First-principles data

Task: estimate the PBE result for InGaAs2 (P3m1, trigonal).
Answer: lattice parameter a 4.213 Å and cell length c 6.956 Å

Q: What does r2SCAN give for LaScSi2O7 (C2, monoclinic)?
A: The lattice parameter a is 6.942 Å, the length of lattice vector b is 8.808 Å, the cell length c is 4.676 Å and the β (conventional cell) is 100.3 degrees.

Q: What does r2SCAN give for Cd substituting for Co in CoCO3 (R-3c) (1 in 8) (remark: not the ground state)?
A: The lattice parameter a is 4.696 Å, the cell length c is 14.98 Å, the average distance from the dopant site to its 6 nearest neighbors is 2.263 Å and the volume change per atom is 3.153 %.

Q: What does PBE give for NaLi3H4 (Pm-3m)?
A: The lattice parameter a is 4.284 Å.

Q: What does PBE give for a magnesium substitutional on sodium in NaLiPt4 (F-43m, cubic) (1 in 4)?
A: The lattice parameter a is 7.498 Å, the average distance from the dopant site to its 16 nearest neighbors is 3.135 Å and the volume change per atom is -0.478 %.

In experiments on Cd2P3Cl (C2/c), a = 7.988, b = 8.988, c = 7.555 Å (on the paper's own axes).
Task: estimate the PBE result for Cd2P3Cl (C2/c, monoclinic).
Answer: lattice parameter a 8.104 Å, length of lattice vector b 9.141 Å, cell length c 7.657 Å, ρ 4.207 g/cc, average nearest-neighbor distance 2.412 Å and β (conventional cell) 100.5 degrees

Task: estimate the PBE result for a magnesium substitutional on lithium (site 1 of 2) in Li2TaNbO6 (R3, rhombohedral) (1 in 8).
Answer: lattice parameter a 5.201 Å, cell length c 13.98 Å, average distance from the dopant site to its 6 nearest neighbors 2.130 Å and volume change per atom 0.658 %

Q: What does PBEsol give for InGaNSb (R3m, rhombohedral)?
A: The lattice parameter a is 3.870 Å, the cell length c is 19.76 Å, the ρ is 6.227 g/cc, the average nearest-neighbor distance is 2.181 Å and the minimum interatomic distance is 1.931 Å.